Computed values

At the LDA level, an isolated sheet of Sn2GeTe6 shows a work function of 5.28 eV. According to PBEsol, HfTi3C2N2 in Pmm2 (+3% uniaxial strain along [010]) has a distance from carbon to the furthest atom in its first coordination sphere of 2.224 Å and an average strain perpendicular to the loading direction of -0.498 %. According to PBE, GaB4N3Sb2 in R3m, rhombohedral (remark: doubtful: it includes the strain energy of another functional's geometry) has a ΔEf of 0.47 eV per atom. According to r2SCAN, Be3MnCoZn3 in P-4m2 (remark: doubtful: it includes the strain energy of another functional's geometry) has a ΔEf of 0.03 eV per atom. According to PET-OMat-S (machine-learned potential), CoPtPd2Si4 in Pm has a V/N of 14.3 Å^3/atom. According to PBEsol, BaPbSn2O6 in Amm2, orthorhombic (+1% biaxial strain in the (001) plane, other dimensions held) has a lowest zone-centre optic mode frequency (negative when imaginary) of -39.27 1/cm. According to PET-MAD-S 1.6 (machine-learned potential), orthorhombic RuTe2 has a V/N of 23.1 Å^3/atom. As measured, it has a volume of 22.66 Å³/atom (diffraction). At the PBEsol level, TaSbO5 in I4mm, tetragonal (at 4 GPa) (remark: doubtful) shows a CBM effective mass of 1.19 m_e. At the PBEsol level, CoPt2NiAl4 in I4mm, tetragonal (+1% biaxial strain in the (001) plane) shows an ε⊥ (normal to the (001) plane) of -1.530 %. At the PBE level, MgZn3S4 in Pm-3m, cubic (remark: doubtful) shows an electronic density of states near the Fermi level (within about 0.2 eV) of 0.078 states/eV per atom. At the optB88-vdW level, WS3 in Pm-3m, cubic (+1.5% biaxial strain in the (001) plane) shows a ⟨σ∥⟩ (tension positive) of 3.120 GPa. At the MEAM (force field) level, Mn2CrCo in Pmm2, orthorhombic shows a lowest zone-centre optic mode frequency (negative when imaginary) of 104.9 1/cm.